DFT results

According to r2SCAN meta-GGA, LaLiGe [P6_3mc] (remark: doubtful) has a density of states within about 0.2 eV of the Fermi level of 0.077 states/eV per atom.
According to DFT (PBEsol), HfMoN2 [P-6m2] has a lowest optical phonon at the zone centre (negative if imaginary) of 154.7 cm⁻¹.
According to DFT (PBEsol), Pt2CuAl [P4/mmm] has a volume of 13.6 Å³/atom.
At the DFT (PBEsol) level, HfMoN [P3m1] shows a resistivity times mean free path, ρλ (mean over directions) of 14.27 10⁻¹⁶ Ω m², a resistivity times mean free path, ρλ (in the basal plane) of 14.20 10⁻¹⁶ Ω m², a resistivity times mean free path, ρλ (along c) of 14.40 10⁻¹⁶ Ω m², a Poisson's ratio (Hill average) of 0.273, a longitudinal speed of sound in a polycrystal of 5.880 km/s and a transverse speed of sound in a polycrystal of 3.287 km/s.
At the PET-OMAD-S (machine-learned potential) level, Cs3Br2Cl [P-3m1] shows a transverse speed of sound in a polycrystal of 1.422 km/s and an elastic Debye temperature of 141.8 K.
At the DFT-LDA level, PbGe [F-43m] (using the SnGe cell parameters) (remark: without LO-TO splitting) shows a highest zone-center phonon frequency of 215 cm-1.
At the r2SCAN meta-GGA level, L12 TiZn3 [Pm-3m] (remark: without LO-TO splitting) shows a highest zone-center phonon frequency of 267 cm-1.
According to DFT (PBEsol), CsCl-type MgLa (under uniaxial strain of -2% in the [001] direction) has a density of states within about 0.2 eV of the Fermi level of 0.986 states/eV per atom, a mean Fermi velocity of 3.728 10⁵ m/s, a Drude plasma energy (mean over directions) of 3.860 eV, a Drude plasma energy (in the basal plane) of 3.887 eV, a Drude plasma energy (along c) of 3.805 eV and a resistivity times mean free path, ρλ (mean over directions) of 14.16 10⁻¹⁶ Ω m².
According to r2SCAN meta-GGA, YScN2 [P4/mmm] (remark: doubtful: it includes the strain energy of another functional's geometry) has an energy of mixing from ScN and YN in the Fm-3m structure of 91.10 meV/atom.
According to DFT (PBE), NbVC [P3m1] has a density of states within about 0.2 eV of the Fermi level of 0.573 states/eV per atom and a mean Fermi velocity of 2.327 10⁵ m/s.
According to r2SCAN meta-GGA, Pt2Ga3 [P-3m1] has a resistivity times mean free path, ρλ (along c) of 26.01 10⁻¹⁶ Ω m².
According to r2SCAN meta-GGA, ZrVN [P4/nmm] has a formation energy of -1.36 eV/atom.
According to GW (G₀W₀@PBEsol), NaYSe2 [R-3m] (under biaxial strain of -2.4% in the (0001) plane) has a theoretical smallest direct gap of 3.757 eV.
At the DFT (PBEsol) level, B1 sodium hydride (at p = 3 GPa) shows a volume of 12.4 Å³/atom. As measured, NaH (Fm-3m) at ambient pressure has a volume of 14.53 Å³/atom (diffraction).
According to DFT (PBEsol), scheelite strontium tungsten oxide has a density of 6.407 g/cm³, a mean distance to the nearest neighbour of 1.925 Å, a lattice constant a of 5.418 Å, a lattice constant c of 11.85 Å and a mean distance from Sr to its 8 nearest neighbours of 2.577 Å. Experiment gives it a density of 6.354 g/cm³ (scheelite) and a = 5.4 Å (tetragonal).
According to r2SCAN meta-GGA, TiTaW2 [P4mm] has a volume of 16.5 Å³/atom.
At the DFT (PBEsol) level, TaSi3C4 [P3m1] shows a volume of 11.2 Å³/atom.
According to DFT (PBEsol), ordered ZnS0.5Se0.5 [P3m1] (under biaxial strain of -0.5% in the (0001) plane) has a transverse speed of sound in a polycrystal of 2.507 km/s and an elastic Debye temperature of 305.0 K.
At the r2SCAN+rVV10 level, LiYTe2 [R-3m] shows a hole mass (harmonic mean over directions) of 0.401 m_e.
According to DFT (PBEsol), TiWCo6 [P-6m2] has a bulk modulus of 278 GPa.
At the TASK level, MgGeN2 [R-3m] shows a mean electron effective mass of 0.44 m_e.
At the DFT (PBEsol) level, Lu [P63/mmc] (at 4 GPa) shows a volume of 25.6 Å³/atom. In the lab, Lu (P63/mmc) at ambient pressure shows a volume of 29.69 Å³/atom (diffraction).
At the DFT (PBE) level, AuTa [P4/mmm] (using the AuCu cell parameters) shows a density of states within about 0.2 eV of the Fermi level of 0.628 states/eV per atom and a mean Fermi velocity of 6.442 10⁵ m/s.
According to revTPSS, hawleyite (cadmium(II) sulfide) (under biaxial strain of -1.2% in the (001) plane) has a volume of 25.6 Å³/atom. In experiments on unstrained CdS (F-43m), the volume is 24.81 Å³/atom (diffraction).